Calculations on hexagonal Nb2Mn3Fe (P63/mmc) with r²SCAN yield an energy above the convex hull of 34 meV/atom. Calculations on the 197Au Mössbauer spectrum of Ca3Au (Pnma) with r²SCAN yield a quadrupole splitting (QS) at the Au site of 1.48 mm/s, an EFG tensor eigenvalue V_zz for Au of 12.8 ×10²¹ V/m² and a gold electric field gradient (EFG) asymmetry parameter of 0.76. With r²SCAN, we obtain for AgAl (Pmmn) a lowest-energy plasmon of 13.40 eV. With r²SCAN, we obtain for Y3Ga5O12 (Ia-3d) (at 300 K) a κ_ph of 8.4 W m⁻¹ K⁻¹, a lattice thermal conductivity κ_l in the absence of isotopic disorder of 8.4 W m⁻¹ K⁻¹, a κ_ph with boundary scattering for 100 nm grains of 4.2 W m⁻¹ K⁻¹, a lattice thermal diffusivity α_L of 3.1 mm²/s, a volumetric heat capacity at constant volume of 2.73 MJ/(m³ K) and an anharmonic phonon linewidth as a percentage of phonon frequency (weighted by heat capacity) of 1.8. As measured, it has a thermal conductivity of 9 W/(m K) (300 K).